Computed values

## Mn12P7Sm2 (P-6)
r²SCAN results
formation energy from the elements: -0.75 eV/atom

## BiGe2Te4 (C2/m)
r²SCAN+rVV10 results
volumetric mass density: 6.62 g/cm3
ΔE vs. competing phases: 112 meV per atom
cohesion energy: 3.00 eV/atom
electronic density of states at the Fermi level N(E_F): 0.36 per eV per atom

## BrF2Y (R-3m)
HSE06 results
calculated band gap: 6.20 eV

## Cu2HgSiTe3S (Cm), interstitial O
the study of a defect (r²SCAN+rVV10, against HSE06's band edges) results
defect formation energy E_f (E_F at midgap, most favorable chemical potentials): 2.41 eV
ΔE_f of the interstitial (E_F at mid-gap, μ of the pure element): -2.04 eV

## AlCdSbSe(11-20) surface (R3m)
band alignment in G0W0 (on r²SCAN's bands) results
ionization energy (G0W0): 5.93 eV
depth of the G0W0 conduction band minimum below the vacuum level at the most stable surface: 4.45 eV

## AgZnInSe3 (C2221)
the study of doping limits (r²SCAN, against HSE06's band edges) results
p-type doping limit above the VBM: 0.37 eV
n-type doping limit below the conduction band minimum: -0.05 eV

## As4Ga2MgSn (I-42m)
r²SCAN+rVV10 results
bulk modulus B_0: 64 GPa

## CGa3N3Si (Pm)
G₀W₀@r²SCAN, before the exciton results
calculated E_g (G0W0, no excitonic correction): 4.11 eV

## AuSn2 (Pbca)
r²SCAN+rVV10 results
magnetic moment per atom: 0.00 Bohr magnetons per atom

## Y2Cu2Ag (P4/mbm), (310) surface
r²SCAN+rVV10 results
electron work function: 3.68 eV

## BiS6Sb3 (P21/m)
HSE06+D3 results
magnetic moment per atom: 0.00 Bohr magnetons per atom

## F2O2W (Pmc21)
r²SCAN+D4 results
magnetic moment per atom: 0.00 Bohr magnetons per atom

## Cu3Ga5Tb2(103) surface (P-4m2)
the study of adsorption in HSE06 (starting from r²SCAN's structures) results
remark: on one of two sides that nearly tie
HSE06 ΔE_ads(S): -2.042 eV

## KSO2Br (Pmmn), Mn on S's site
the study of a defect (r²SCAN+rVV10, against HSE06's band edges) results
defect formation energy E_f (E_F at midgap, most favorable chemical potentials): 3.66 eV

## GeHfTe4 (Cmc21)
G₀W₀@r²SCAN results
calculated E_g^G₀W₀: 0.76 eV
experiment: band gap = 0.6 eV (UV-vis-NIR absorption)

## zinc-blende GaSb(100) surface
r²SCAN results
surface energy: 0.75 J/m2